compound	space group	system	theory	average volume per atom [Å³ per atom]	experiment
MgCN2	C2/m	-	r2SCAN	10.8	-
Ir1 N2 Pd1 Sr2	No. 47	-	r2SCAN	18.6	-
Ga2 Ru3 Zn1	No. 123	-	r2SCAN	13.5	-
Ag1 B1 S2	No. 122	biaxial ε∥ = -3%, (001) plane	PET-OMat-S+D3(BJ) (machine-learned potential)	15.4	-
Ba2Ca3Ge	R-3m	-	HSE06	41.3	-
Mg1 N1 O1 Y1	No. 26	-	SevenNet-0 (machine-learned potential)	14.9	-
ZrSe2	R-3m	-	HSE06+D3	26.7	-
S4 V1 Y1	No. 141	-	r2SCAN	24.1	-
B1 Br2 Mg1 O3 Rb1 Zn1	No. 146	-	r2SCAN	23.8	-
Cr1 Nb4	No. 166	-	vdW-DF3-opt1	16.4	-
TiMoSb	I4mm	-	r2SCAN	17.4	-
Al2 Ba1 O4	No. 88	-	HISS+SOC	13.0	Al2 Ba1 O4 (P6322): volume = 14.82 Å³/atom (diffraction)
Ge1 Ru1 Zn2	No. 194	-	OFR2	15.2	-
Ag7 Sn1	No. 225	biaxial ε∥ = +1%, (111) plane	HSE06	18.5	-
Ag2 Ba1 Ca1 F2 Te2	No. 99	P = 3 GPa	r2SCAN	21.8	-
C54 TiGe2	Fddd	+2% biaxial strain in the (100) plane	PBEsol	16.0	unstrained TiGe2 (Fddd): volume = 15.97 Å³/atom (diffraction)
Al3 As5 B2	No. 160	biaxial ε∥ = +2.4%, (101̄0) plane	PET-OMat-S (machine-learned potential)	20.3	-
Cu2TlBSe4	I-4	-	SevenNet-l3i5+D3(BJ) (machine-learned potential)	20.9	-
B1 Cd1	No. 166	-	PET-OMAD-S (machine-learned potential)	13.5	-
Mg1 Se5 Sn4	No. 166	biaxial ε∥ = +0.5%, (0001) plane	PBEsol	25.4	-
Al1 La1 Li2 O4	No. 121	biaxial ε∥ = +2.4%, (110) plane	MACE-MPA-0 (machine-learned potential)	11.9	-
zincblende CdTe	No. 216	biaxial ε∥ = -2%, (111) plane	WC	33.1	unstrained CdTe (F-43m): volume = 34.01 Å³/atom (diffraction)
Al1 B2 P3	No. 156	-	LDA	14.0	-
Ge1 Si5	No. 44	P = 2 GPa	r2SCAN	20.1	-